URu2Si2 (I4/mmm): calculated and measured properties

C13
- experiment: 112.8 GPa (20 K, resonant ultrasound spectroscopy)
- calculated, DFT-r2SCAN: 92.7 GPa

Band gap
- experiment: 0 eV (a metal, no gap)
- calculated, DFT-PBE: 0.00 eV
- calculated, DFT-r2SCAN: 0.00 eV

Bulk modulus
- experiment: 190 GPa (powder, 6 K)
- experiment: 137 GPa (fct, adiabatic, approximate)
- calculated, DFT-r2SCAN: 168 GPa

C66
- experiment: 140.6 GPa (20 K, resonant ultrasound spectroscopy)
- experiment: 126 GPa (4.2 K, ultrasonic sound velocity)
- calculated, DFT-r2SCAN: 137 GPa

C44
- experiment: 97.2 GPa (4.2 K, ultrasonic sound velocity)
- calculated, DFT-r2SCAN: 87.1 GPa

C11
- experiment: 268 GPa (4.2 K, ultrasonic sound velocity)
- experiment: 255 GPa (ThCr2Si2-type body-centered tetragonal, ultrasonic sound velocity)
- calculated, DFT-r2SCAN: 277 GPa

Density
- experiment: 10.1 g/cm³ (body-centred tetragonal)
- calculated, DFT-PBE: 10 g/cm³
- calculated, DFT-r2SCAN: 9.95 g/cm³

C33
- experiment: 313 GPa (ThCr2Si2-type body-centered tetragonal, ultrasonic sound velocity)
- experiment: 307.4 GPa (20 K, resonant ultrasound spectroscopy)
- calculated, DFT-r2SCAN: 286 GPa

Volume
- experiment: 16.40 Å³/atom (diffraction)
- calculated, revPBE+D3: 15.75 Å³/atom
- calculated, HSE06+D3: 15.78 Å³/atom
- calculated, optB86b-vdW: 16.26 Å³/atom
- calculated, DFT-HSE06: 16.44 Å³/atom
- calculated, DFT-PBEsol: 15.93 Å³/atom
- calculated, DFT (LDA): 15.6 Å³/atom
- calculated, PBE0: 16.46 Å³/atom
- calculated, revPBE: 16.7 Å³/atom
- calculated, DFT-PBE: 16.49 Å³/atom
- calculated, vdW-DF2: 17.9 Å³/atom
- calculated, r²SCANh: 16.55 Å³/atom
- calculated, SCAN: 16.3 Å³/atom
- calculated, DFT-r2SCAN: 16.57 Å³/atom
- calculated, BLYP: 17.38 Å³/atom

Lattice constant a
- experiment: 4.133 Å (tetragonal ThCr2Si2-type, single crystal, 300 K, single-crystal X-ray diffraction)
- calculated, DFT-PBE: 4.151 Å
- calculated, BLYP: 4.233 Å
- calculated, optB86b-vdW: 4.134 Å
- calculated, r²SCAN+D4: 4.153 Å
- calculated, DFT (LDA): 4.072 Å
- calculated, DFT-HSE06: 4.156 Å
- calculated, r²SCAN+rVV10: 4.153 Å
- calculated, HSEsol: 4.128 Å
- calculated, revTPSS: 4.11 Å
- calculated, DFT-PBEsol: 4.101 Å
- calculated, BEEF-vdW: 4.174 Å
- calculated, PBE0: 4.157 Å
- calculated, rVV10: 4.188 Å
- calculated, DFT-r2SCAN: 4.165 Å